Computed values

Cs₂KMnCl₆ (space group I4/mmm, no. 139); r2SCAN+U+rVV10; volume: 30.1 Å³ per atom
SrCa₂ThS₄ (space group P6₃/mmc, no. 194); r2SCAN+rVV10; volume: 23.9 Å³ per atom
Li5Ir2Ga2 (space group P-3m1); DFT-r2SCAN; volume: 13.5 Å³ per atom
double perovskite Sr₂NiMoO₆ (space group I4/m, no. 87); DFT-PBE; volume: 12.4 Å³ per atom; vs observed: volume = 12.16 Å³/atom (diffraction)
MnCuP (space group P4/nmm, no. 129); HSE06+D3; volume: 13.5 Å³ per atom
Ba₂ZrSnO₆ (space group Fm-3m, no. 225); DFT-r2SCAN; volume: 14.5 Å³ per atom
PrMn2Sb3O12 (space group P3); DFT-r2SCAN; volume: 12.6 Å³ per atom
Tl₂Pt₃O₄ (space group I4/mmm, no. 139); rev-vdW-DF2; volume: 19.2 Å³ per atom
Mo₂AlC MAX phase; DFT-r2SCAN; volume: 13.2 Å³ per atom
cubic double perovskite Ba₂CaReO₆; DFT-r2SCAN; volume: 14.7 Å³ per atom; vs observed: volume = 14.66 Å³/atom (diffraction)
Gd5Mo2O12 (space group C2/m); DFT-PBE; volume: 13.9 Å³ per atom
NaSiO2(OH) (space group P21); r2SCAN+rVV10; volume: 11.4 Å³ per atom
MgAl₂S₄ (space group Pmn2₁, no. 31); DFT-r2SCAN; volume: 22.1 Å³ per atom; vs observed: MgAl2S4 (Pnma): volume = 19.10 Å³/atom (diffraction)
KBaPt₂As₂ (space group P-6m2, no. 187); DFT-r2SCAN; volume: 26.1 Å³ per atom
CaSO₄ (space group I4₁/a, no. 88); DFT-PBE; volume: 11.9 Å³ per atom; vs observed: CaSO4 (Cmcm): volume = 12.76 Å³/atom (diffraction)
SrFeSi2O6 (space group Cmcm); r2SCAN+U; volume: 14.6 Å³ per atom
AlOF (space group R3m, no. 160); r2SCAN+D4; volume: 10.1 Å³ per atom
BaFe₂O₄ (space group I422, no. 97); DFT-PBE; volume: 16.1 Å³ per atom; vs observed: BaFe2O4 (Cmc21): volume = 15.47 Å³/atom (diffraction)
ZnCo₄SiO₈ (space group Imm2, no. 44); r2SCAN+U; volume: 9.7 Å³ per atom
LaBN (space group Cmcm, no. 63); DFT-r2SCAN; volume: 14.3 Å³ per atom
Rb₂NiPdF₆ (space group Pmma, no. 51); r2SCAN+U; volume: 14.7 Å³ per atom
KPdCrF₆ (space group R3, no. 146); DFT-r2SCAN; volume: 14.9 Å³ per atom
As₂O₅ (space group I2₁3, no. 199); DFT-HSE06; volume: 21.8 Å³ per atom; vs observed: As2O5 (P212121): volume = 12.07 Å³/atom (diffraction)
MgAgIn (space group F-43m, no. 216); DFT-r2SCAN; volume: 22.8 Å³ per atom